Simulation summary

* Ba4Na4SeS3F4 (I4mm): r2SCAN cell volume per atom 22.9 A^3/atom
* CaAu5Al (I-4m2): PET-OMAD-S (machine-learned potential) cell volume per atom 18.4 A^3/atom
* InO (I4/mmm): B3PW91 cell volume per atom 18.3 A^3/atom
* Bi2TeSe2 (Cm): optB86b-vdW cell volume per atom 31.2 A^3/atom; vs experiment: Bi2TeSe2 (R-3m): volume = 29.43 Å³/atom (diffraction)
* ZnCd2MgS3Te (Pm): PET-MAD-S 1.6 (machine-learned potential) cell volume per atom 25.4 A^3/atom
* SnHf4S10 (C2/m): r²SCAN+D3(BJ) cell volume per atom 22.4 A^3/atom
* HfSc4N4 (R-3m): MACE-MPA-0 (machine-learned potential) cell volume per atom 13.1 A^3/atom
* Sn4HfSSe9 (Cm): rVV10 cell volume per atom 26.6 A^3/atom
* AgPt4 (R-3m): PBEsol cell volume per atom 15.3 A^3/atom
* Sn4AgRh2 (R-3m): r²SCAN+D3(BJ) cell volume per atom 20.8 A^3/atom
* CuUAs2 (P4/nmm): PET-OMat-S (machine-learned potential) cell volume per atom 18.8 A^3/atom
* Cu2SiSe3 (Cmc2_1): r2SCAN cell volume per atom 20.7 A^3/atom
* Ni10V2AsP (I4/mmm): PBEsol cell volume per atom 11.5 A^3/atom
* Sc3UCo6Ge2 (P3m1): r2SCAN cell volume per atom 13.9 A^3/atom
* RhIrCr6 (Pm-3): SevenNet-l3i5 (machine-learned potential) cell volume per atom 12.5 A^3/atom
* RuU2C2 (I4/mmm): r2SCAN (remark: doubtful) cell volume per atom 14.9 A^3/atom
* TaW2Mo (Fm-3m): r²SCAN+SOC cell volume per atom 16.3 A^3/atom
* Mn2B (I4/mcm): PET-OMat-S (machine-learned potential) cell volume per atom 8.8 A^3/atom; vs experiment: volume = 9.29 Å³/atom (diffraction)
* MgCd2S3 (Cc): PET-OMat-S (machine-learned potential) cell volume per atom 25.1 A^3/atom
* InWO4 (P2_1/c): PBEsol cell volume per atom 12.1 A^3/atom
* PdNiSn2 (P4mm): r2SCAN cell volume per atom 17.9 A^3/atom
* InAgTe2 (Pmn2_1): r2SCAN cell volume per atom 34.3 A^3/atom; vs experiment: InAgTe2 (I-42d): volume = 33.02 Å³/atom (diffraction)
* In6PSb5 (Pmm2): r2SCAN cell volume per atom 33.5 A^3/atom
* AlHf2B6 (P6/mmm): PBEsol cell volume per atom 9.3 A^3/atom
* In5NP4 (R3m): PET-MAD-S 1.6+D3(BJ) (machine-learned potential) cell volume per atom 23.2 A^3/atom
* ZnNa2SiSe4 (I-4): PBEsol cell volume per atom 25.1 A^3/atom
* Ga2Zn3Mg3 (Cmcm): PET-OMAD-S (machine-learned potential) cell volume per atom 17.8 A^3/atom
* ZrHf3O8 (I-42m): LAK cell volume per atom 11.4 A^3/atom
* InAlPt4Hf4Sb2 (I-4): PBEsol cell volume per atom 20.5 A^3/atom
* Sc2MnMoO6 (R3): r2SCAN cell volume per atom 11.6 A^3/atom
* Ca3Sr2Ba (P4/mmm): r2SCAN cell volume per atom 51.1 A^3/atom
* AlCu2S3 (Cm): r2SCAN cell volume per atom 18.1 A^3/atom